Formula & Space group & System & Theory & Volume per atom [Å3/atom] & measured \\
\hline
Mg3ZnO4 & C2/m & -3.6% biaxial strain in the (001) plane & PET-OMAD-S+D3(BJ) (machine-learned potential) & 8.8 & - \\
Co3Mn & No. 12 & - & MEAM (force field) & 11.2 & - \\
In2CdGeO6 & No. 187 & - & r²SCAN & 13.0 & - \\
SnCO4 & No. 125 & - & PBE & 8.7 & - \\
Pb3SeTe2 & No. 164 & under an applied pressure of 1 GPa & PBE & 32.7 & - \\
α-Si3N4 & - & under an applied pressure of 1.5 GPa & PBE & 10.7 & Si3N4 (P31c) at ambient pressure: volume = 10.49 Å³/atom (diffraction) \\
LiC & No. 71 & biaxial ε∥ = -2.4%, (001) plane & PBE+D3 & 11.1 & unstrained LiC (Immm): volume = 11.99 Å³/atom (diffraction) \\
Mg3Zn5S7Se & P3m1 & - & PET-OMat-S (machine-learned potential) & 21.7 & - \\
β-Sn3N4 & No. 176 & biaxial ε∥ = -1%, (11-20) plane & PBE & 17.0 & - \\
Ga2Co2Sc3P4 & No. 164 & - & PBE & 17.3 & - \\
In3Ag & No. 187 & - & PBE & 24.6 & - \\
AuAgTe & No. 63 & - & PBEsol & 24.6 & - \\